Computed values

tin(IV) chloride (P2/c), +0.8% (001) biaxial strain / r2SCAN+D3(BJ) / lattice parameter a: 6.357 Å / cell length b: 7.250 Å / c lattice constant: 6.175 Å / crystal density: 3.217 g/cm3 / average nearest-neighbor distance ⟨d_NN⟩: 2.396 Å / d_min(Cl–first shell): 2.322 Å
D023 zirconium trialuminide, +1% (001) biaxial strain / DFT-PBEsol / lattice parameter a: 4.025 Å / c lattice constant: 17.11 Å / crystal density: 4.128 g/cm3 / average nearest-neighbor distance ⟨d_NN⟩: 2.847 Å / d_min(Al–first shell): 2.846 Å / longest Al bond length in the first coordination shell: 3.018 Å; vs expt.: unstrained ZrAl3 (I4/mmm): a = 4.009, c = 17.261 Å (diffraction); unstrained ZrAl3 (tetragonal, I4/mmm): density 4.1 g/cm³
intermetallic Ru4Pt2NiAl7 (P4mm), under uniaxial strain of +1.2% in the [110] direction / DFT-r2SCAN / lattice parameter a: 3.035 Å / c lattice constant: 20.39 Å / crystal density: 9.216 g/cm3 / average nearest-neighbor distance ⟨d_NN⟩: 2.545 Å / d_min(Ru–first shell): 2.517 Å / longest Ru bond length in the first coordination shell: 3.035 Å
Ga2Al4N3Sb3 (P3m1), at 1 GPa / r2SCAN+rVV10 / lattice parameter a: 3.112 Å / c lattice constant: 24.70 Å / crystal density: 5.247 g/cm3 / average nearest-neighbor distance ⟨d_NN⟩: 2.200 Å / d_min(N–first shell): 1.866 Å / longest N bond length in the first coordination shell: 2.078 Å
intermetallic Tl3Al (P-6m2), at 2 GPa / DFT-PBE / lattice parameter a: 3.366 Å / c lattice constant: 10.80 Å / crystal density: 10.03 g/cm3 / average nearest-neighbor distance ⟨d_NN⟩: 3.163 Å / d_min(Tl–first shell): 3.095 Å / longest Tl bond length in the first coordination shell: 3.567 Å
BiI3 (P-3), +1.2% biaxial strain in the (0001) plane / PBE+D3(BJ) / lattice parameter a: 7.599 Å / c lattice constant: 22.14 Å / crystal density: 5.307 g/cm3 / average nearest-neighbor distance ⟨d_NN⟩: 3.093 Å / d_min(Bi–first shell): 3.092 Å / longest Bi bond length in the first coordination shell: 3.107 Å; vs expt.: unstrained BiI3 (P-3): a = 7.498, c = 20.676 Å (diffraction); unstrained BiI3 (R-3): density 5.64 g/cm³ (293 K)
double perovskite Ba2ScNbO6 / DFT-PBEsol / lattice parameter a: 8.191 Å / crystal density: 6.146 g/cm3 / average nearest-neighbor distance ⟨d_NN⟩: 2.184 Å; vs expt.: a = 8.234 Å (X-ray powder diffraction)
cesium niobium nitride CsNb2N6 (Fd-3m), at 7.5 GPa / DFT-PBE / lattice parameter a: 10.32 Å / crystal density: 4.872 g/cm3 / average nearest-neighbor distance ⟨d_NN⟩: 2.122 Å / mean bond length between the Nb site and its 6 nearest neighbours: 2.010 Å
Sn4S5Se3 (Cm), -2.4% (001) biaxial strain / DFT-PBEsol / lattice parameter a: 12.53 Å / cell length b: 7.243 Å / c lattice constant: 7.468 Å / crystal density: 5.151 g/cm3 / average nearest-neighbor distance ⟨d_NN⟩: 2.590 Å / d_min(Sn–first shell): 2.548 Å
cadmium aluminum indium telluride CdAlInTe4 (I-4) / DFT-PBEsol / lattice parameter a: 6.132 Å / c lattice constant: 12.25 Å / crystal density: 5.515 g/cm3 / average nearest-neighbor distance ⟨d_NN⟩: 2.689 Å / d_min(Cd–first shell): 2.824 Å / longest Cd bond length in the first coordination shell: 2.824 Å
PbGeO4 (Cmmm) / DFT-PBE / lattice parameter a: 6.707 Å / cell length b: 6.851 Å / c lattice constant: 3.178 Å / crystal density: 7.821 g/cm3 / average nearest-neighbor distance ⟨d_NN⟩: 1.972 Å
defect chalcopyrite cadmium indium telluride / DFT-r2SCAN / lattice parameter a: 6.361 Å / c lattice constant: 12.58 Å / crystal density: 5.562 g/cm3 / average nearest-neighbor distance ⟨d_NN⟩: 2.822 Å; vs expt.: a = 6.205, c = 12.41 Å (defect chalcopyrite, 298 K), density 5.9 g/cm³ (defect chalcopyrite)
molybdenum antimonide (Im-3m), under uniaxial strain of +1.5% in the [111] direction / DFT-r2SCAN / lattice parameter a: 9.645 Å / crystal density: 8.442 g/cm3 / average nearest-neighbor distance ⟨d_NN⟩: 2.809 Å / d_min(Sb–first shell): 2.794 Å / longest Sb bond length in the first coordination shell: 3.114 Å / average lateral strain: -0.364 %; vs expt.: unstrained Mo3Sb7 (cubic Ir3Ge7-type, Im-3m): a = 9.551 Å (powder X-ray diffraction)
indium scandium zinc oxide InScZnO4 (R3m), +1% (0001) biaxial strain / DFT (LDA) / lattice parameter a: 3.404 Å / c lattice constant: 25.87 Å / crystal density: 5.547 g/cm3 / average nearest-neighbor distance ⟨d_NN⟩: 2.016 Å / d_min(Sc–first shell): 1.966 Å / longest Sc bond length in the first coordination shell: 2.108 Å
scandium aluminum phosphide Sc5Al2P7 (C2/m), +2% (010) biaxial strain / DFT-r2SCAN / lattice parameter a: 12.03 Å / cell length b: 5.229 Å / c lattice constant: 8.423 Å / crystal density: 3.133 g/cm3 / average nearest-neighbor distance ⟨d_NN⟩: 2.581 Å / d_min(P–first shell): 2.524 Å
Al5BN3P3 (Cm), at 3 GPa / DFT-PBEsol / lattice parameter a: 12.39 Å / cell length b: 3.330 Å / c lattice constant: 8.186 Å / crystal density: 2.879 g/cm3 / average nearest-neighbor distance ⟨d_NN⟩: 1.935 Å / d_min(Al–first shell): 1.832 Å